At the HSEsol level, a nanosheet of ordered VS₁.₅Se₀.₅ (+2% biaxial strain in its plane) (remark: doubtful: the run may have ended in a false, metastable or unconverged electronic or spin state) shows a largest spin moment on one atom of 1.262 μB.

According to PBE+U, Cs2FeAs2O7 (space group Cc) has a largest spin moment on one atom of 3.730 μB.

At the PBE level, CdCuCl₄ (space group No. 82) shows a largest spin moment on one atom of 0.459 μB.

At the PBE level, a nanosheet of CoCrS₂Br₂ (+1% biaxial strain in its plane) shows a largest spin moment on one atom of 2.672 μB, an energy relative to the unstrained cell of 1.609 meV/atom and a mean in-plane stress, positive in tension of 1.062 N/m.

According to PBE+U, RbFeBO₃ (space group No. 19) has a largest spin moment on one atom of 3.740 μB.

At the HSE06 level, MoVSe4 (space group P-6m2) shows a largest spin moment on one atom of 1.270 μB.

According to PBE, La₂Ni₅Ga₅ (space group No. 38) has a largest spin moment on one atom of 0.000 μB.

At the WC level, ordered Ti₂Mg₀.₅Zn₀.₅S₄ (space group No. 216) (remark: doubtful) shows a largest spin moment on one atom of 0.113 μB.

At the PBEsol level, SnFeGe (space group Ima2) (spins alternating (100) planes) shows a largest spin moment on one atom of 0.005 μB.

According to PBE, InAsNi₂O₆ (space group No. 146) has a largest spin moment on one atom of 1.431 μB.

According to PBE+U, Gd₂RuAgO₆ (space group No. 14) has a largest spin moment on one atom of 6.840 μB.

At the PBE+U level, Sr₄Ti₂CrO₁₀ (space group No. 139) shows a largest spin moment on one atom of 2.040 μB.

According to r2SCAN, Ca₄Ga₂Mn₂O₁₁ (space group No. 123) (remark: not the ground state) has a largest spin moment on one atom of 2.382 μB.

At the PBE+U level, RbMnTlF₆ (space group No. 74) shows a largest spin moment on one atom of 4.630 μB.

According to r2SCAN, maricite-type AgMnVO₄ has a largest spin moment on one atom of 4.500 μB.

At the HSE06 level, LuVHg (space group Fmm2) shows a largest spin moment on one atom of 2.958 μB.

At the PBE+D3(BJ) level, MoVS₂Se₂ (space group No. 156) (+2.4% biaxial strain in the (0001) plane) shows a largest spin moment on one atom of 0.750 μB, an energy relative to the unstrained cell of 14.02 meV/atom and a mean in-plane stress, positive in tension of 5.031 GPa.

At the PBE level, BiFeO3 (space group P4mm) shows a largest spin moment on one atom of 3.928 μB. As measured, BiFeO3 (rhombohedrally distorted perovskite, R3c) has an ordered moment of 4.11 μB (single crystal, for Fe).

At the PBE level, Co₃Te₄ (space group No. 227) shows a largest spin moment on one atom of 0.000 μB.

According to PBE+U, Li₅V₂Fe₅O₁₂ (space group No. 5) has a largest spin moment on one atom of 4.260 μB.

At the PBEsol level, Y166 (space group No. 191) shows a largest spin moment on one atom of 2.224 μB. When YMn6Sn6 (P6/mmm) is measured, the ordered moment is 2.15 μB (for Mn, roughly, at 2 K, by neutron diffraction).

At the PBEsol level, FeAlO₃ (space group No. 148) shows a largest spin moment on one atom of 3.870 μB.

At the PBE+U level, CsVAs₂O₈ (space group No. 12) shows a largest spin moment on one atom of 0.000 μB.

At the PBE+U level, Bi₂CrFeO₆ (space group No. 146) shows a largest spin moment on one atom of 4.280 μB.

At the r2SCAN level, CuCr2F7 (space group C2/c) shows a largest spin moment on one atom of 2.860 μB.

At the LDA level, nickel(II) oxide (space group No. 166) shows a largest spin moment on one atom of 1.225 μB. As measured, NiO (R-3m) has an ordered moment of 2 μB (rhombohedral, for Ni, neutron diffraction).

At the r2SCAN level, NaCu₄CrF₁₂ (space group No. 65) shows a largest spin moment on one atom of 2.880 μB.

According to PBEsol, V₂GeO₄F₂ (space group No. 62) has a largest spin moment on one atom of 1.457 μB.

According to LDA, Gd2O3 (space group P-3m1) (on the lattice of Y2O3) has a largest spin moment on one atom of 6.773 μB.

At the PBEsol level, EuGaAl3 (space group I-4m2) (+1% biaxial strain in the (001) plane) shows a largest spin moment on one atom of 6.543 μB, an energy relative to the unstrained cell of 1.070 meV/atom and a mean in-plane stress, positive in tension of 0.900 GPa.

At the PBE+U level, Rb₂Mn₃GeF₁₂ (space group No. 166) shows a largest spin moment on one atom of 4.670 μB.

According to HSEsol, barium iron niobate (space group No. 123) (remark: not the ground state) has a largest spin moment on one atom of 4.206 μB.